r²SCAN gives a neutral Al_{Co} center in monoclinic Co-Al compound CoAl5 (P2/m, monoclinic) (36-atom supercell, Al-rich conditions) (remark: doubtful: it includes the strain energy of another functional's geometry) a ΔEf of 0.09 eV.
PBEsol predicts that a neutral H interstitial in Al2PAs (P3m1) (36-atom cell) has a maximum host-atom displacement of 0.269 Å.
PBE gives a N_{C} center in hexagonal TiC (titanium carbide) (P63/mmc, hexagonal) (1 out of 16) a DOS within ~0.4 eV of EF of 0.176 states/eV per atom.
PBE gives monoclinic ordered Hf0.5Ti0.5O2 (P2/c, monoclinic) an E_f of -3.24 eV/atom. Experimentally, Hf0.5Ti0.5O2 (orthorhombic alpha-PbO2 type, disordered, Pbcn) has a formation enthalpy of -3.513 eV/atom (powder, 298 K, oxide-melt solution calorimetry with tabulated oxide enthalpies).
PBEsol predicts that a (100) slab of monoclinic Ag-Al compound AgAl4 (C2/m, monoclinic) (8.2 Å thick film) has a DOS within ~0.2 eV of EF of 0.329 states/eV per atom.
PBE predicts that monoclinic Nb2O5 (niobium oxide) (C2/m, monoclinic) has a total (electronic + ionic) dielectric constant of 36.1. Experimentally, Nb2O5 (amorphous) has a static permittivity of 40.
PET-MAD-S 1.6 (machine-learned potential) predicts that trigonal ordered Hg0.5Zn0.5S (P3m1, trigonal) has a polycrystalline shear modulus in the Voigt-Reuss-Hill approximation of 20.14 GPa, a VRH Young's modulus of 54.58 GPa, a C11 of 85.34 GPa, a C12 of 48.03 GPa, a C13 of 45.22 GPa and a C33 of 121.2 GPa.
PBE predicts that the (11-20) surface of LaAlH6 (R-3m) (16.1 Å film) has an electron affinity χ of 3.12 eV.